formula & symmetry & system & theory & remark & calculated band-gap energy [eV] & observed \\
\hline
monoclinic calcium gallium iodide (CaGaI$_{3}$) & C2/m & (110) slab, slab thickness = 12.9 Å & DFT (PBEsol) & - & 2.97 & - \\
GdVO3 & Pnma & (001) surface, 5.3 Å film & HSE06 hybrid DFT & not the ground state; doubtful & 2.06 & - \\
RhCo4Al5 & P4/mmm & (110) surface, 8.1 Å film & DFT (PBEsol) & - & 0.00 & - \\
CsRb4CuSb2 & R-3m & - & optB88-vdW & - & 0.82 & - \\
orthorhombic cesium silver chloride (Cs$_{2}$AgCl) & Cmcm & (001) slab, slab thickness = 4.9 Å & HSE06 hybrid DFT & - & 0.81 & - \\
Pd$_{2}$Au$_{5}$Ag$_{2}$ intermetallic & - & thin (001)-oriented layer, ≈8-Å-thick layer, indices in the ordered crystal's lattice basis & HSE06 hybrid DFT & - & 0.00 & - \\
orthorhombic hafnium oxide (Hf$_{4}$O) & Fdd2 & (110) slab, slab thickness = 14.9 Å & HISS & - & 0.00 & - \\
cubic Sc$_{2}$RuCo intermetallic & Fm$\bar{3}$m & (110) slab, slab thickness = 4.4 Å & AM05 & - & 0.00 & - \\
Mg$_{5}$Rh$_{6}$Bi intermetallic & - & thin (010)-oriented layer, film thickness ~13 Å, {110}-oriented with respect to the parent cubic axes, Cd in place of the outermost Mg & DFT-LDA & - & 0.00 & - \\
InAl2B2As5 & Cm & (010) surface, 3.8 Å film & BEEF-vdW & - & 1.42 & - \\
orthorhombic CaZnIn$_{4}$ intermetallic & Cmcm & - & HSE06 hybrid DFT & - & 0.00 & - \\
tetragonal Sc$_{5}$FeZn$_{4}$ intermetallic & P4/mmm & (110) slab, slab thickness = 4.6 Å & HSE06 hybrid DFT & - & 0.00 & - \\
SrGeSe3 & C2/m & (001) surface, 4.7 Å film & HSE06 hybrid DFT & - & 2.90 & - \\
monoclinic tantalum tungsten selenide (Ta$_{3}$WSe$_{8}$) & Cm & free-standing 2D crystal, 1L & HSE06+D3(BJ) & - & 0.00 & - \\
tetragonal iron rhodium selenide (FeRhSe$_{2}$) & P$\bar{4}$m2 & free-standing 2D crystal, N = 2 layers & PBEsol+DMFT & - & 0.00 & - \\
orthorhombic LaCo$_{2}$Ga$_{5}$ intermetallic & Immm & (010) slab, slab thickness = 17.1 Å & HSE06 hybrid DFT & - & 0.00 & - \\
rhombohedral titanium rhodium nitride (Ti$_{2}$RhN) & R$\bar{3}$m & (11$\bar{2}$0) slab, slab thickness = 5.8 Å & HISS & - & 0.00 & - \\
monoclinic BaPtAuBiSb & P2$_{1}$/m & (010) slab, slab thickness = 9.6 Å & MVS & - & 0.00 & - \\
Co5Pt2 & C2/m & (001) surface, 17.1 Å film & N12 & - & 0.00 & - \\
scheelite-type CaMoO4 & I41/a & (001) surface, 11.3 Å film & r2SCAN+rVV10 & - & 3.72 & bulk CaMoO4 (I41/a): band gap = 3.87 eV (powder, optical band gap) \\
tetragonal IrAuSn$_{4}$ intermetallic & P4/mmm & (101) slab, slab thickness = 11.3 Å & HSE06 hybrid DFT & - & 0.00 & - \\
tetragonal YNbSn intermetallic & P4/nmm & (100) slab, slab thickness = 8.3 Å & HISS & - & 0.00 & - \\
rhombohedral scandium tin oxide (ScSnO$_{2}$) & R$\bar{3}$m & (11$\bar{2}$0) slab, slab thickness = 9.6 Å & r2SCAN meta-GGA & - & 0.00 & - \\
tetragonal YZr$_{4}$Ru$_{5}$ intermetallic & P4/mmm & (110) slab, slab thickness = 9.2 Å & HISS & - & 0.00 & - \\